Simulation summary

We ran HISS on ordered In0.25Ga0.75As (Pmm2) (-0.5% equibiaxial strain in (010)) and found that its volume is 23.5 Å³/atom.

When CaZnSi2N4 (I-4) is calculated with r2SCAN, the volume is 11.2 Å³/atom.

We ran PBEsol on hafnium monosulfide (I41md) and found that its volume is 16.6 Å³/atom.

Measurements on Lu2Si2O7 (C2/m) find a refractive index of 1.74 (Ce-doped). We ran r2SCAN on lutetium pyrosilicate (C2/m) and found that its lowest optical phonon at the zone centre (negative if imaginary) is 90.81 cm⁻¹, its mean electronic relative permittivity is 3.102 and its long-wavelength refractive index (mean over directions) is 1.761.

When SrAgNiZn (R3m) is calculated with PBEsol, the bulk modulus is 57 GPa.

We ran r2SCAN on TaRh2Al (P4/mmm) (fixed WRh2Al cell) and found that its lowest optical phonon at the zone centre (negative if imaginary) is 139.3 cm⁻¹.

We ran LDA+SOC on Sr3SSe2 (Immm) and found that its calculated band gap is 1.87 eV.

In experiments on SrO2 (I4/mmm), the volume is 13.76 Å³/atom (diffraction). When SrO2 (Cmcm) is calculated with PBEsol, the volume is 17.1 Å³/atom.

When FeRh2In (P4/mmm) is calculated with TASK, the density of states within about 0.2 eV of the Fermi level is 0.569 states/eV per atom, the mean Fermi velocity is 3.379 10⁵ m/s, the spin polarisation near the Fermi level is -44.79 % and the largest spin moment on one atom is 3.602 μB.

When MgCdZnO3 (P3m1) (at 5 GPa) is calculated with HSE06, the calculated band gap is 1.89 eV.

We ran LDA on Mg3Ir2RuIn3 (P-62m) and found that its energy of formation is -0.13 eV/atom.

We ran r2SCAN on Pt4Au (I4/m) and found that its density is 20.67 g/cm³, its mean distance to the nearest neighbour is 2.785 Å, its lattice constant a is 6.344 Å, its lattice constant c is 3.902 Å and its mean distance from the Au site to its 12 nearest neighbours is 2.816 Å.

We ran HSE06 on CsBa2O6At (R-3) and found that its calculated band gap is 3.02 eV.

When HgZn2S3 (R3m) is calculated with PBEsol, the bulk modulus is 71 GPa.

When Ag2CdGeTe3Se (Cm) is calculated with PBE0, the energy of mixing from Ag2CdGeTe4 and Ag2CdGeSe4 in the I-42m structure is 6.805 meV/atom.

When MgTl2Te4 (R-3m) is calculated with rVV10 (remark: without LO-TO splitting), the top optical phonon is 203 cm-1.

When magnesium hexafluorotitanate (C2/m) is calculated with HSE06, the calculated band gap is 6.89 eV.

When Ag3In2GaO6 (C2/m) is calculated with PBEsol, the bulk modulus is 133 GPa.

We ran HISS on RbBrF2 (R-3m) (-0.75% equibiaxial strain in (0001)) and found that its calculated smallest direct gap is 5.554 eV.

When Mg3Hg4S5Se2 (R3m) is calculated with PBEsol, the calculated smallest direct gap is 0.184 eV.

We ran r2SCAN on Zr2PtAu (P4/mmm) and found that its elastic constant C44 is 60.37 GPa.

We ran LDA on Al2NP (P-4m2) (-0.8% strain applied along the [100] axis) and found that its volume is 14.5 Å³/atom.

When ordered Ba2Mg0.5Zn1.5Al (Cm) is calculated with PBEsol, the density of states within about 0.4 eV of the Fermi level is 0.704 states/eV per atom, the shear modulus (Hill average) is 15.25 GPa, the Young's modulus (Hill average) is 38.92 GPa, the highest zone-centre vibration of the computed cell is 289.3 cm⁻¹, the energy of mixing from Ba2Zn2Al and Ba2Mg2Al in the Immm structure is 4.005 meV/atom and the Poisson's ratio (Hill average) is 0.276.

When Ba2OS (R-3m) is calculated with PBEsol+D3(BJ) (remark: doubtful: it includes the strain energy of another functional's geometry), the energy of formation is -2.39 eV/atom.

Experiment gives Ga0.25Al0.75As (alloy, F-43m) a band gap of 2.0 eV (300 K, indirect, Schottky barrier photoresponse). When ordered Ga0.25Al0.75As (P-3m1) is calculated with HSE06, the calculated band gap is 0.00 eV.

When Cu2Ga3 (P-3m1) (+0.75% uniaxial strain along [0001]) is calculated with HSE06, the lowest optical phonon at the zone centre (negative if imaginary) is 84.43 cm⁻¹.

We ran PBEsol on ordered LaLuP0.5Sb0.5Bi (P2/m) and found that its energy of formation is -1.04 eV/atom.

When RbSnInCl6 (P312) is calculated with PBEsol, the lattice constant a is 7.037 Å, the lattice constant c is 6.988 Å, the density is 2.946 g/cm³, the mean distance to the nearest neighbour is 2.648 Å and the mean distance from Cl to its 2 nearest neighbours is 2.679 Å.

We ran HISS on Pb6SnS7 (R-3m) and found that its calculated smallest direct gap is 0.812 eV.

We ran r2SCAN on YFe2Ga2C (P4/mmm) (+3% biaxial strain in the (001) plane) and found that its volume is 14.0 Å³/atom.

When ordered Hg0.75Zn0.25S (P-43m) is calculated with PBEsol, the energy of formation is -0.35 eV/atom.

We ran PBEsol on ordered Cs0.75Rb0.25PbI3 (Pm) and found that its energy of formation is -1.20 eV/atom.